portlandite (CaO2H2) by B3LYP → theoretical smallest direct gap 6.07 eV
SnSr2S3F2 in #62, on the r2SCAN structure by DD-RSH-CAM with spin-orbit coupling → theoretical smallest direct gap 4.12 eV
orthorhombic PbSrO3, on the r2SCAN structure by r²SCAN0 → theoretical smallest direct gap 2.18 eV; vs measured: band gap = 1.76 eV (optical)
zinc-blende InAs in F-43m, on the r2SCAN+rVV10 structure by QSGW with the vertex → theoretical smallest direct gap 0.45 eV; vs measured: band gap = 0.41 eV (0 K, zero-temperature Varshni value quoted from the literature)
antifluorite K2Se, on the r2SCAN+rVV10 structure by DD-r²SCANH with spin-orbit coupling → theoretical smallest direct gap 4.34 eV
orthorhombic FeTe2, on the r2SCAN structure by r²SCAN0 → theoretical smallest direct gap 2.32 eV
Hg3Cs2S4 in #72, on the r2SCAN+rVV10 structure by G₀W₀@r²SCAN → theoretical smallest direct gap 3.34 eV; vs measured: band gap = 2.81 eV (direct)
SrHI3O9 in P21/c by PBE+D3 → theoretical smallest direct gap 3.10 eV
InRbS2 in #15 by HSE06+D3 → theoretical smallest direct gap 3.38 eV
chalcopyrite ZnSnP2 in I-42d by optB86b-vdW → theoretical smallest direct gap 0.72 eV; vs measured: band gap = 1.45 eV (298 K)
Hf2La2O7 pyrochlore by HSE06+D3 → theoretical smallest direct gap 5.95 eV
defect chalcopyrite In2CdTe4 by B3LYP → theoretical smallest direct gap 1.79 eV; vs measured: smallest direct gap = 1.25 eV (293 K, unpolarized, optical absorption)
ZnNa2Ge2S6 in #9 by r²SCAN0 → theoretical smallest direct gap 4.57 eV; vs measured: band gap = 3.25 eV
lorandite (TlAsS2), on the r2SCAN+rVV10 structure by LC-ωPBE → theoretical smallest direct gap 6.75 eV; vs measured: band gap = 1.8 eV (lorandite)
CsTa3O12Se2 in #164, on the r2SCAN structure by CAM-B3LYP → theoretical smallest direct gap 7.30 eV
alpha-quartz GeO2 in #152 by optB88-vdW → theoretical smallest direct gap 3.25 eV; vs measured: band gap = 6.6 eV (hexagonal, quartz type)
orthorhombic Ba2SiO4 by RPBE → theoretical smallest direct gap 4.66 eV
MnGeAs2 in I-42d by HSE06 hybrid DFT → theoretical smallest direct gap 1.82 eV
SmK3As2S8 in #15, on the r2SCAN+rVV10 structure by HSE06 hybrid DFT (remark: 4f levels left out) → theoretical smallest direct gap 2.90 eV; vs measured: band gap = 2.2 eV (UV/vis/NIR spectroscopy)
Al2ZnO4 spinel in #227 by r²SCANh → theoretical smallest direct gap 5.79 eV
B-type Sm2O3, on the r2SCAN structure by G₀W₀@HSE06 (remark: 4f levels left out) → theoretical smallest direct gap 6.42 eV; vs measured: Sm2O3 (B-form, C2/m): optical gap = 5.04 eV (film, 298 K, UV absorption edge)
B1 NaH by r²SCAN+D4 → theoretical smallest direct gap 5.28 eV
PbAlO4B in #62 by B3LYP → theoretical smallest direct gap 4.85 eV
cotunnite-type SnCl2, on the r2SCAN+rVV10 structure by DD-r²SCANH with spin-orbit coupling → theoretical smallest direct gap 4.82 eV; vs measured: band gap = 3.9 eV
Cs2Sb in #62 by HSE06, corrected for spin-orbit coupling (remark: it relaxed far from the starting structure) → theoretical smallest direct gap 0.54 eV
GGG (Ga5Gd3O12), on the r2SCAN structure by HISS → theoretical smallest direct gap 6.18 eV; vs measured: band gap = 5.7 eV (garnet, 298 K)
stephanite (Ag5SbS4) by r²SCAN0 → theoretical smallest direct gap 2.55 eV; vs measured: band gap = 1.62 eV (stephanite, powder, diffuse reflectance spectroscopy)
Li2WO3(TeO3) in P21/c, on the r2SCAN structure by G₀W₀@HSE06 → theoretical smallest direct gap 6.09 eV
Bi4Pd3Ce3 in #220 by revPBE+D3 → theoretical smallest direct gap 0.26 eV
CsCl-type TlCl by revPBE → theoretical smallest direct gap 2.49 eV; vs measured: smallest direct gap = 3.41 eV (CsCl structure, 4.2 K, X6+ to X6-)
CdTmCsTe3 in #63 by PBE0 (remark: 4f levels left out) → theoretical smallest direct gap 2.95 eV; vs measured: band gap = 2.01 eV (orthorhombic)
2H-MoSe2 in P63/mmc, on the r2SCAN+rVV10 structure by an optimally tuned hybrid with spin-orbit coupling → theoretical smallest direct gap 1.63 eV; vs measured: smallest direct gap = 1.55 eV (single crystal, 300 K, A exciton transition energy, exciton binding not added, piezoreflectance)